Computed values

Within optB88-vdW, SnPt2Se6 (space group P-3m1, trigonal) (remark: doubtful: it includes the strain energy of another functional's geometry) is found to have a heat of formation of -0.32 eV atom⁻¹.
Sc4In3N7 (space group R-3m) was studied in PBE+D2 (remark: doubtful: it includes the strain energy of another functional's geometry), where its heat of formation equals -1.06 eV atom⁻¹.
Sn2Ge3Se2Te3 (space group Cm, monoclinic) was studied in DFT-PBE (remark: doubtful: it includes the strain energy of another functional's geometry), where its heat of formation equals -0.19 eV atom⁻¹.
Measurements on PtAl2 (Fm-3m) find a formation enthalpy of -252 kJ/mol (quoted from the de Boer and Pretorius compilations). fluorite-type platinum dialuminide was studied in DFT-PBE, where its heat of formation equals -0.88 eV atom⁻¹.
Within DFT-PBE, a freestanding sheet of HfSnN2Cl2 is found to have a heat of formation of -1.00 eV atom⁻¹.
Hf3TiS8 (space group P2/m) was studied in rev-vdW-DF2, where its heat of formation equals -1.67 eV atom⁻¹.
monoclinic cobalt monogermanide was studied in DFT-PBEsol (remark: doubtful: it includes the strain energy of another functional's geometry), where its heat of formation equals -0.21 eV atom⁻¹.
SrCd2P2 (space group P-3m1) was studied in SevenNet-l3i5+D3(BJ) (machine-learned potential), where its heat of formation equals -0.61 eV atom⁻¹.
Experimentally, Bi2Se2Te (R-3m) has a formation enthalpy of -128 kJ/mol, or -0.265 eV/atom. Within PET-MAD-S 1.6+D3(BJ) (machine-learned potential), skippenite (Bi2Se2Te) (space group R-3m, rhombohedral) is found to have a heat of formation of -0.37 eV atom⁻¹.
Within DFT-PBEsol, ZrGeO4 (space group I41/a) (remark: doubtful) is found to have a heat of formation of -2.69 eV atom⁻¹.
SnSi3C4 (space group P-43m, cubic) was studied in PET-OMat-S (machine-learned potential), where its heat of formation equals 0.08 eV atom⁻¹.
Within PBEsol+D3(BJ), Hg2ZnS2Se (space group P3m1) (remark: doubtful: it includes the strain energy of another functional's geometry) is found to have a heat of formation of -0.33 eV atom⁻¹.